ScIrCoIn in F-43m by optB88-vdW+SOC → near-Fermi-level density of states (DOS, window half-width ≈ 0.2 eV) 0.411 states/eV per atom
Cd<sub>5</sub>Cu in P4/mmm by rVV10 → computed band-gap energy 0.00 eV
FePt2Pd in P4/mmm by HSE06 (remark: not the ground state) → shear sound speed (polycrystalline) 1.889 km s⁻¹, Debye temperature derived from elastic moduli 259.9 K
Rb<sub>2</sub>NaRhH<sub>6</sub> in P-3m1 by BLYP → average high-frequency dielectric constant 2.695, static refractive index n(0) averaged over directions 1.642, refractive index difference n<sub>e</sub> − n<sub>o</sub> -0.033
NbS in Cmcm by HSE06 → computed band-gap energy 0.00 eV
BaAu<sub>2</sub>P<sub>4</sub> in I4/mmm by BEEF-vdW (remark: without LO-TO splitting) → highest phonon wavenumber at q = 0 (without LO–TO splitting) 421 cm⁻¹
BaMgAsBr in P4/nmm by HSE06 → V/N 29.5 Å³/atom
MgCdZnTe<sub>2</sub>Se in C2 by AM05 → V/N 29.9 Å³/atom
Hf<sub>2</sub>RuCu in Fm-3m, +0.8% [110] uniaxial strain by PET-OMAD-S (machine-learned potential) → V/N 16.6 Å³/atom
ScCd<sub>2</sub>BiO<sub>6</sub> in R3 by mBEEF → formation enthalpy -1.80 eV per atom
CO<sub>2</sub> in P4<sub>2</sub>/mnm, 2 GPa by r²SCAN+D3(BJ) (remark: without LO-TO splitting) → highest phonon wavenumber at q = 0 (without LO–TO splitting) 2374 cm⁻¹ [lab value: CO2 (alpha-CO2 (cubic), Pa-3): highest zone-centre phonon = 2344 cm⁻¹ (film, 65 K, infrared transmission spectroscopy)]
AuCd in P4/mmm by TM → near-Fermi-level density of states (DOS, window half-width ≈ 0.2 eV) 0.246 states/eV per atom, mean magnitude of the group velocity on the Fermi surface 15.18 10⁵ m/s